* orthorhombic PdGe: DFT-PBE mean atomic volume 17 Å3/atom; vs expt.: volume 15.75 Å³/atom (diffraction)
* ordered Sn₁.₅Ge₁.₅As₄ in R-3m, No. 166, at 0.5 GPa: DFT-r2SCAN mean atomic volume 24 Å3/atom
* GeCSi₂O₈ in C2, No. 5: DFT-PBE mean atomic volume 12 Å3/atom
* MnTiSi₂ in P2₁, No. 4: PET-OMat-S (machine-learned potential) mean atomic volume 13 Å3/atom
* ordered Ga₀.₅In₀.₅Sb in P3m1, No. 156: DFT (LDA) mean atomic volume 31 Å3/atom
* sillimanite (Al₂SiO₅), (100) in-plane biaxial strain of +1.5%: SevenNet-0 (machine-learned potential) mean atomic volume 11 Å3/atom; vs expt.: unstrained Al2SiO5 (Pnma): volume 10.35 Å³/atom (diffraction)
* WGeSi in Cm, No. 8, uniaxial strain ∥ [001]: +1.6%: DFT-PBEsol mean atomic volume 14 Å3/atom
* YCrO3 in Pnma, -0.5% biaxial strain in the (001) plane: MACE-MPA-0 (machine-learned potential) (remark: not the ground state) mean atomic volume 11 Å3/atom
* Sn₄Rh₆YLa in P6/mmm, No. 191: PET-OMat-S (machine-learned potential) mean atomic volume 20 Å3/atom
* Zn₂La in P6/mmm, No. 191: PET-OMat-S (machine-learned potential) mean atomic volume 23 Å3/atom; vs expt.: Zn2La (Imma): volume 23.00 Å³/atom (diffraction)
* YCr2Ga3 in P6/mmm: DFT-PBE mean atomic volume 18 Å3/atom
* α-cristobalite-type CO2 in P41212, at 9 GPa: optB88-vdW mean atomic volume 7 Å3/atom; vs expt.: CO2 (Pa-3) at ambient pressure: volume 14.82 Å³/atom (150 K, diffraction)